EAM (force field) gives Al3 Co2 Ni3 (Amm2) (remark: doubtful: it relaxed to a cell whose proportions differ from the given one's by over 8%) a volume of 11.6 Å³/atom.

DFT-PBEsol predicts that Eu1 Fe2 Si2 (I4/mmm) (remark: doubtful) has a volume of 15.1 Å³/atom.

HSE12 gives Ge1 Rh2 Ti1 (I4/mmm) a volume of 13.8 Å³/atom.

DFT-r2SCAN predicts that Al3 Ca1 Ge2 Pd1 Sr2 (Amm2) has a volume of 22.2 Å³/atom.

DFT-r2SCAN predicts that Al1 Mo6 (C2/m) has a volume of 15.5 Å³/atom.

DFT-PBEsol gives Cu5 Ge1 Pd6 (Cmmm) a volume of 13.1 Å³/atom.

DFT-HSE06 predicts that Br1 Cu1 O2 Sr2 (R3̄m) has a volume of 22.4 Å³/atom. In the lab, it shows a volume of 22.21 Å³/atom (diffraction).

DFT-r2SCAN gives Br1 O4 Tl1 (Pnma) a volume of 17.7 Å³/atom.

DFT-r2SCAN predicts that half-Heusler TaCoSn has a volume of 17.3 Å³/atom.

DFT-PBEsol gives Ge2 Lu1 O7 Y1 (C2) a volume of 13.7 Å³/atom.

DFT-r2SCAN predicts that ordered Cd₀.₂₅Zn₀.₇₅Te (Cm) has a volume of 30.1 Å³/atom.

SevenNet-0 (machine-learned potential) predicts that Ni1 Pt1 Ru2 (R3m) has a volume of 13.5 Å³/atom.

DFT-r2SCAN predicts that K2 La1 N4 Re1 (I4̄) has a volume of 20.1 Å³/atom.

DFT-HSE06 predicts that Ge1 O8 Sc4 (C2/m) has a volume of 11.9 Å³/atom.

PET-MAD-S 1.6+D3(BJ) (machine-learned potential) predicts that ordered AgAlTe₀.₅Se₁.₅ (C2) has a volume of 25.6 Å³/atom.

DFT-PBEsol predicts that Ag1 Al1 Zr1 (P6̄m2) has a volume of 18.2 Å³/atom.

SOGGA predicts that Ag1 Bi1 Pd6 (P4/mmm) has a volume of 15.7 Å³/atom.

DFT-PBEsol predicts that Cu2Al2S3Te (C2) has a volume of 20.0 Å³/atom.

MACE-MPA-0 (machine-learned potential) gives Fe2 Nb1 P2 Zr1 (Pmn2₁) a volume of 13.4 Å³/atom.

DFT-r2SCAN gives Fe1 Mn2 Ni1 Pd7 Pt1 (Cm) a volume of 14.3 Å³/atom.

PET-OMat-S (machine-learned potential) predicts that Nb1 O10 V1 W2 (C2) has a volume of 12.7 Å³/atom.

DFT-PBEsol gives Li1 Lu1 Te2 (P3̄m1) a volume of 26.3 Å³/atom.

PET-OMat-S (machine-learned potential) gives O3 S1 Zn4 (I4̄2m) a volume of 14.0 Å³/atom.

DFT-HSE06 gives Ga3 Ge1 Y5 (Cm) a volume of 24.7 Å³/atom.